Simulation summary

Task: estimate the PBE+D3 result for a neutral gallium-on-selenium antisite defect (site 2 of 2) in Ga2SeS in P3m1, #156 (vs. pure elements, 32 atoms/cell) (remark: doubtful: it includes the strain energy of another functional's geometry).
Answer: E_f 3.09 eV

Task: estimate the DFT (r2SCAN) result for a neutral missing silicon atom in Cr3Si-type trimolybdenum silicide (supercell size: 32 atoms).
Answer: mean outward displacement of first-shell atoms from the defect site -0.028 Å and max. displacement of host atoms 0.028 Å

Q: What does r2SCAN+rVV10 give for a neutral selenium-on-molybdenum antisite defect (next to 6 S) in MoWS3Se in P3m1, #156 (vs. pure elements, 36 atoms/cell) (remark: doubtful: it includes the strain energy of another functional's geometry)?
A: The E_f is 6.31 eV.

Experimentally, Ge (Fd-3m) has a work function of 4.76 eV.
Q: What does r2SCAN+SOC give for a (0001)-oriented surface of Ge (germanium) in P6_3/mmc, #194 (5.0-Å-thick slab)?
A: The workfunction is 4.30 eV.

When PtSn4 (orthorhombic PtSn4, Ccce) is measured, the work function is 4.7 eV (film, (010) face, photoemission secondary electron cut-off).
Task: estimate the DFT (LDA) result for PtSn4 (001) in Ccce, #68 (9.8-Å-thick slab).
Answer: workfunction 4.54 eV

Q: What does DFT-PBEsol give for β-cobalt (001) (6.9-Å-thick slab)?
A: The mean nearest-neighbour (NN) spacing is 2.397 Å, the height difference between the highest and lowest nuclei in the film is 5.082 Å and the closest atom–atom distance is 2.397 Å.

Task: estimate the DFT-PBEsol result for a neutral missing titanium atom (site 3 of 3) in a sheet of ZrTi3Te4P2 (vs. pure elements, 20 atoms/cell).
Answer: E_f 3.76 eV

Task: estimate the DFT (LDA) result for a neutral missing arsenic atom (next to 2 Ga and 2 In) in InGa2AlAs4 in P-4m2, #115 (vs. pure elements, 64 atoms/cell) (remark: doubtful: it includes the strain energy of another functional's geometry).
Answer: E_f 2.73 eV

Q: What does DFT-PBE give for a vanadium atom occupying a silicon lattice site (site 3 of 3) in Sn2Si3CGe4 in Imm2, #44 (1 in every 9 substituted)?
A: The a is 3.830 Å, the cell parameter along the b axis is 4.006 Å, the cell length c is 28.83 Å, the mean dopant–neighbour distance over the 4 closest atoms is 2.435 Å and the volumetric strain based on volume per atom is 0.517 %.

Q: What does DFT-PBE give for MnTe2 (manganese ditelluride) in Pa-3, #205?
A: The total magnetic moment per atom is 0.36 μ_B/atom.

Q: What does PET-OMat-S (machine-learned potential) give for ZrTiSi2 in Pmc2_1, #26?
A: The bulk elastic modulus is 140 GPa.

Task: estimate the revPBE result for MnCoAlIn in Imma, #74.
Answer: computed bandgap 0.00 eV

Q: What does DFT-PBE give for CrB-type ZrNi (001) (10.2-Å-thick slab)?
A: The mean nearest-neighbour (NN) spacing is 2.592 Å, the height difference between the highest and lowest nuclei in the film is 7.994 Å and the closest atom–atom distance is 2.565 Å.

Task: estimate the DFT (LDA) result for a (001) film of TaC (about 9 Å thick).
Answer: workfunction 3.87 eV

Task: estimate the hybrid DFT (HSE06) result for SiGe (11-20) in P3m1, #156 (3.9 Å layer with hydrogen surface passivation).
Answer: electron affinity (EA) 2.58 eV

Experiment gives MgO (Fm-3m) an ionisation energy of 6.7 eV (MIES).
Q: What does PW91 give for a (001)-oriented surface of MgO (magnesia) in Fm-3m, #225 (8.3-Å-thick slab)?
A: The ionization energy is 5.28 eV.